copper nickel oxide (CuNi4O5) in #12; r2SCAN+rVV10; volume 9.1 Å³/atom
MgZr2Cu3 intermetallic in #164; DFT-PBE; net moment 0.00 μB/atom
Ni4CuAl3 in Im-3m; DFT-PBE; net moment 0.00 μB/atom
Pd2Pt4Cu3Zn3 intermetallic in #123, no spin; DFT-r2SCAN; volume 13.7 Å³/atom
magnesium rhodium boride (MgRh3B) in #221; DFT-r2SCAN; shear modulus 105 GPa; Young's modulus 267 GPa
SrAs2O6 in #162; G0W0 from r2SCAN, before the exciton; calculated band gap by G0W0, before the exciton 6.55 eV
Li7CuF9 in Fmm2; DFT-r2SCAN; calculated band gap 1.28 eV
radium strontium hafnium oxide (RaSrHf2O6) in #65, no spin; DFT-r2SCAN; volume 14.4 Å³/atom
cesium tantalum sulfide (Cs3TaS4) in #217; DFT-PBE; net moment 0.00 μB/atom
LiMn6Bi6 intermetallic in #189; DFT-r2SCAN; largest atomic moment 4.14 μB; magnetisation 0.93 T; size of the spin polarisation at Fermi level 12 %; lead of parallel spins over the best other order 77 meV per magnetic atom
barium copper oxide (BaCu2O2) in #141; r2SCANh; volume 16.4 Å³/atom; vs measured: volume 16.48 Å³/atom (diffraction)
BaTe2O7 in Imma; DFT-PBE; volume 15.2 Å³/atom
thorium(IV) selenide in #62; r2SCAN+rVV10; bulk modulus 87 GPa
potassium manganese telluride (K2MnTe2) in #72; DFT-r2SCAN; largest atomic moment 4.30 μB; magnetisation 0.00 T; lead of parallel spins over the best other order -123 meV per magnetic atom
ytterbium nickel hydride (YbNiH) in #63; DFT-PBE; largest atomic moment 0.22 μB; magnetisation 0.10 T; size of the spin polarisation at Fermi level 63 %; lead of parallel spins over the best other order 2 meV per magnetic atom
Ca2CdTeO6 in #14; DFT-r2SCAN; shear modulus 58 GPa; Young's modulus 151 GPa
Ba6Hf4O13(OH)2 in #1; DFT-HSE06; calculated band gap 4.61 eV
NbIrBe intermetallic in #189; the learned potential PET-MAD; height above the crystal of the lowest other structure found, in a learned potential at its own relaxed structures 50 meV per atom
rubidium scandium indium selenide (RbScInSe3) in #12; DFT-HSE06; volume 34.6 Å³/atom
thallium silver tin telluride (Tl2Ag2SnTe4) in #72; DFT-HSE06; calculated band gap 0.00 eV
Zr3N3SF in #166; r2SCAN+rVV10; density 5.67 g/cm³; cohesive energy 6.88 eV/atom
SnTe2S6 in P-3; r2SCAN+rVV10; calculated band gap 1.41 eV
potassium niobium tungsten selenide (KNbW2Se6) in #189; PET-MAD, harmonic, on a structure that the potential relaxed and DFT didn't; lowest optical phonon at Γ (negative if imaginary) by a learned potential 67 cm⁻¹; highest phonon at Γ without the LO shift by a learned potential 317 cm⁻¹; lowest phonon among the waves that double the cell (negative if imaginary) by a learned potential 13 cm⁻¹; most imaginary phonon (negative, or 0 if there is none) by a learned potential 0 cm⁻¹; top of the phonon spectrum by a learned potential 317 cm⁻¹; mean phonon frequency by a learned potential 174 cm⁻¹
vanadyl trifluoride in #44; HSE06+D3; calculated least direct gap 5.22 eV; density 3.04 g/cm³; vs measured: VOF3 (phase not stated): density 2.459 g/cm³ (293 K, pycnometry)